[r2SCAN meta-GGA] Cd2MgTe3 [P3m1, No. 156], substitutional Sb on the Te site (Sb_Te) (next to 4 Cd), 1 of 12 replaced (remark: doubtful: the moment doesn't fit the electron count, so bands are partly filled on this k-mesh): net spin moment of the cell = 0.778 μB, largest spin moment on one atom = 0.179 μB
[r2SCAN+rVV10] CGe4PbSi4 [Imm2, No. 44], substitutional Sb on the Ge site (Sb_Ge) (site 1 of 4), 12.5% Sb doping: density of states within about 0.4 eV of the Fermi level = 0.155 states/eV per atom
[SevenNet-0 (machine-learned potential)] C2HfNb [P4/mmm, No. 123], (110) slab, 6.9 Å thick: surface energy = 1.75 J/m²
[optB88-vdW] WSTe [R3m], sheet, 1 layer (remark: doubtful): ionization potential = 4.29 eV
[PET-OMat-S (machine-learned potential)] Al2LaO6Y [R32, No. 155], neutral La-on-Y antisite (La_Y), 40-atom supercell, elemental reference states: formation energy = -0.04 eV
[DFT-LDA] CdZnAsCl [R3m], neutral Zn vacancy, 28-atom cell, from the pure elements (remark: doubtful: it includes the strain energy of another functional's geometry): formation energy = 1.84 eV
[r2SCAN meta-GGA] rock-salt rubidium hydride: lattice constant a = 6.003 Å [experimental value: a = 6.037 Å (X-ray diffraction)]
[HSE06@PBE] LaNaTe2 [R-3m, No. 166], (10-10) slab, 5.3 Å thick: electron affinity = 3.23 eV
[WC] Mg3O4Zn [R-3m, No. 166], neutral Mg-site vacancy (V_Mg) (site 1 of 2), 32 atoms/cell (remark: doubtful: the moment doesn't fit the electron count, so bands are partly filled on this k-mesh): net spin moment of the cell = 1.26 μB, largest spin moment on one atom = 0.277 μB
[PET-MAD-S 1.6 (machine-learned potential)] As2In5PSb2 [R3m, No. 160]: shear modulus (Hill average) = 23.37 GPa, Young's modulus (Hill average) = 60.82 GPa, elastic constant C11 = 86.05 GPa, elastic constant C12 = 34.68 GPa, elastic constant C13 = 30.52 GPa, elastic constant C33 = 96.02 GPa
[DFT (PBE)] diamond cubic elemental silicon, (111) slab, hydrogen-terminated film, 9.4 Å thick: ionization potential = 4.84 eV
[r2SCAN meta-GGA] TaAl3 (tantalum trialuminide) [Cmmm, No. 65], substitutional Nb on the Ta site (Nb_Ta), 1 of 9 replaced: substitution energy = -0.28 eV
[r2SCAN meta-GGA] MnP, (100) film, about 10 Å thick, with Te for the outermost P: work function = 4.35 eV
[r2SCAN meta-GGA] MoRu [P-6m2, No. 187], (11-20) slab, 8.2 Å thick: surface energy = 2.71 J/m²
[DFT (PBEsol)] N2TiZr [P-6m2, No. 187], substitutional Hf on the Ti site (Hf_Ti), 11.1% Hf doping: lattice constant a = 3.057 Å, lattice constant c = 5.276 Å, mean distance from the doped site to its 6 nearest neighbours = 2.200 Å, change in volume per atom = 1.185 %
[HSE06@PBE] alpha-molybdenum(IV) telluride, 2D form, 1-layer: electron affinity = 3.30 eV [experimental value: MoTe2 (P63/mmc): electron affinity = 4.14 eV (film, 5.6 nm, UPS valence edge combined with the Tauc gap)]
[SevenNet-l3i5 (machine-learned potential)] MgO6Si2Zn [R3, No. 146], neutral O-site vacancy (V_O) (next to 1 Mg and 2 Si), 40-atom supercell, elemental reference states: formation energy = 6.85 eV
[r2SCAN meta-GGA] CdMgS2 [P3m1, No. 156], (11-20) slab, 8.1 Å thick: mean distance to the nearest neighbour = 2.421 Å, distance between the film's outermost nuclei = 6.601 Å, shortest distance between two atoms = 2.370 Å
[r2SCAN meta-GGA] GeSiW [I4mm, No. 107], substitutional Sb on the Ge site (Sb_Ge), 1 of 9 replaced: density of states within about 0.4 eV of the Fermi level = 0.170 states/eV per atom
[DFT (PBEsol)] orthorhombic InS [Pnnm], (010) surface, 16.0 Å film: work function = 4.36 eV
[DFT-LDA] Hg2SeTe [Pmc21], (110) surface, 11.6 Å film: electron affinity = 4.97 eV
[PBE+D3(BJ)] CuAl2 [I4/mmm], Ag substituting for Cu, 1 in 9: density of states within about 0.4 eV of the Fermi level = 0.352 states/eV per atom
[DFT (PBE)] wurtzite boron nitride, (11-20) slab, 3.8 Å thick: ionization potential = 6.21 eV
[DFT (PBEsol)] FeCoNi [I4mm], (110) surface, 5.2 Å film: density of states within about 0.2 eV of the Fermi level = 1.240 states/eV per atom, spin polarisation near the Fermi level = -68.15 %, largest spin moment on one atom = 2.897 μB